First-principles data

* Bi$_{2}$SnYb$_{3}$Li$_{4}$ [I4mm]: r2SCAN+rVV10 volume 23.8 Å³ per atom
* Zr2PbB2 [P-6m2]: DFT (r2SCAN) volume 15.6 Å³ per atom
* Li2CrSiO4 [P-42c]: r2SCAN+U volume 9.9 Å³ per atom
* dyscrasite (Ag$_{3}$Sb) [Pmm2]: DFT (r2SCAN) volume 19.7 Å³ per atom [observed: volume 18.93 Å³/atom (diffraction)]
* ZnAg$_{2}$SiO$_{4}$ [Pc]: DFT (PBE) volume 13.5 Å³ per atom [observed: volume 12.98 Å³/atom (diffraction)]
* YCa$_{3}$Sb$_{3}$ [Cc]: r2SCAN+rVV10 volume 29.4 Å³ per atom
* TlSnS2 [C2/m]: DFT (r2SCAN) volume 25.2 Å³ per atom
* Al$_{2}$LiBrCl$_{6}$ [Cc]: r2SCAN+rVV10 volume 28.6 Å³ per atom
* Bi$_{2}$CsBr$_{7}$ [P4$_{2}$/m]: HSEsol volume 43.9 Å³ per atom
* As2SeS [P1]: rev-vdW-DF2 volume 24.1 Å³ per atom
* Pt$_{3}$Ba$_{3}$F$_{16}$ [P-1]: DFT (r2SCAN) volume 15.2 Å³ per atom
* FeSb2 [Pnnm], no spin: DFT (r2SCAN) volume 19.8 Å³ per atom [observed: FeSb2 (Pnnm): volume 20.32 Å³/atom (diffraction)]
* Zn$_{2}$Ru$_{2}$NdB [P4/mmm]: DFT (PBE) volume 16.2 Å³ per atom
* Tb3Nb2B10 [P6/mmm]: DFT (PBE) volume 10.8 Å³ per atom
* Al$_{2}$Zn$_{4}$Ni$_{9}$Ca$_{3}$ [Cmmm]: DFT (r2SCAN) volume 14.7 Å³ per atom
* MnLi$_{2}$Br$_{4}$ [Cmmm]: r2SCAN+U+rVV10 volume 23.2 Å³ per atom
* Mn2Sc7S10 [C2/m]: DFT (r2SCAN) volume 18.4 Å³ per atom
* KAg3BaS3 [P-6c2]: r2SCAN+rVV10 volume 26.1 Å³ per atom
* Ti$_{3}$Sb [I4/mcm]: DFT (PBE) volume 18.4 Å³ per atom [observed: Ti3Sb (Pm-3n): volume 17.76 Å³/atom (diffraction)]
* BeLiAs [R3m]: DFT (r2SCAN) volume 13.4 Å³ per atom [observed: BeLiAs (P4/nmm): volume 14.57 Å³/atom (diffraction)]
* BeCrO3 [Pnma]: r2SCAN+U volume 8.7 Å³ per atom
* AuZn$_{2}$CsSe$_{3}$ [P222$_{1}$]: DFT (r2SCAN) volume 27.2 Å³ per atom
* silver gallium selenide [P-4m2]: r2SCAN+rVV10 volume 24.4 Å³ per atom [observed: AgGaSe2 (I-42d): volume 24.42 Å³/atom (diffraction)]
* scheelite-type strontium chromate: DFT (PBE) volume 14.3 Å³ per atom [observed: SrCrO4 (P21/c): volume 14.26 Å³/atom (diffraction)]
* InScY [Pnma], spin-unpolarized: DFT (r2SCAN) volume 26.5 Å³ per atom
* BeTh$_{2}$ [I4/mcm]: DFT (r2SCAN) volume 24.9 Å³ per atom
* Ba3CoN3 [P63/m]: DFT (PBEsol) volume 21.1 Å³ per atom
* B2 IrHf [Pm-3m]: DFT (r2SCAN) volume 17.4 Å³ per atom
* CuCaP [P6$_{3}$/mmc]: DFT (r2SCAN) volume 18.3 Å³ per atom
* Cs2K2OF2 [Cmmm]: DFT (r2SCAN) volume 25.9 Å³ per atom
* CuBaAs [P-6m2]: DFT (r2SCAN) volume 25.1 Å³ per atom
* vacancy-ordered double perovskite rubidium hexachloroplatinate [Fm-3m]: DFT (r2SCAN) volume 27.7 Å³ per atom [observed: volume 26.82 Å³/atom (diffraction)]